Within SevenNet-0+D3(BJ) (machine-learned potential), Zn5S4Te [R3m] (remark: without LO-TO splitting) is found to have a highest optical phonon frequency at Γ of 299 cm⁻¹.

Within r2SCAN meta-GGA, As3Mg3W [#63] (remark: without LO-TO splitting) is found to have a highest optical phonon frequency at Γ of 311 cm⁻¹.

Within r2SCAN+D3(BJ), MoS5TeV2 [#156] (remark: without LO-TO splitting) is found to have a highest optical phonon frequency at Γ of 459 cm⁻¹.

RuTi3 [#71] was studied in optB88-vdW (remark: without LO-TO splitting), where its highest optical phonon frequency at Γ equals 275 cm⁻¹.

ordered WS1.25Se0.75 [#156] (pressurized to 0.5 GPa) was studied in r2SCAN+D3(BJ) (remark: without LO-TO splitting), where its highest optical phonon frequency at Γ equals 437 cm⁻¹.

Au2CaGa2Sr [#164] was studied in HSE12s+SOC (remark: without LO-TO splitting), where its highest optical phonon frequency at Γ equals 201 cm⁻¹.

ordered Ba0.5Sr0.5Ag2 [#71] was studied in DFT (PBEsol) (remark: without LO-TO splitting), where its highest optical phonon frequency at Γ equals 147 cm⁻¹.

AlNi4Zn3 [#139] (pressurized to 5 GPa) was studied in SevenNet-0 (machine-learned potential) (remark: without LO-TO splitting), where its highest optical phonon frequency at Γ equals 313 cm⁻¹.

Within HSE06 hybrid DFT, NbO4Sc [#216] (constrained to the AlNbO4 lattice) (remark: without LO-TO splitting) is found to have a highest optical phonon frequency at Γ of 1268 cm⁻¹.

BiNbO4 [#36] ([010] axis strained by +2.25%, remaining dimensions unchanged) was studied in DFT (PBEsol) (remark: without LO-TO splitting), where its highest optical phonon frequency at Γ equals 864 cm⁻¹. Measurements on unstrained BiNbO4 (Pnna) find a highest zone-centre phonon of 894 cm⁻¹ (powder, Raman scattering at room temperature).

Within r2SCAN meta-GGA, Mg2O7SrTi2 [#44] (uniaxially strained by -1% along [100]) (remark: without LO-TO splitting) is found to have a highest optical phonon frequency at Γ of 778 cm⁻¹.

Within DFT (PBEsol), La2GaNiO6 [R-3] (remark: without LO-TO splitting) is found to have a highest optical phonon frequency at Γ of 672 cm⁻¹.

Within DFT (PBEsol), Ni3Sn4 [C2/m] (+2.4% shear strain between [010] and [100]) (remark: without LO-TO splitting) is found to have a highest optical phonon frequency at Γ of 247 cm⁻¹.

Within HSE06 hybrid DFT, CsF6Os [#148] (uniaxially strained by +1.5% along [1-100]) (remark: without LO-TO splitting) is found to have a highest optical phonon frequency at Γ of 691 cm⁻¹.

Within DFT (PBEsol), AlCoIrTi [#47] (remark: without LO-TO splitting) is found to have a highest optical phonon frequency at Γ of 378 cm⁻¹.

CdH6IrNa [#216] (pressurized to 5 GPa) was studied in HISS+SOC (remark: without LO-TO splitting), where its highest optical phonon frequency at Γ equals 2217 cm⁻¹.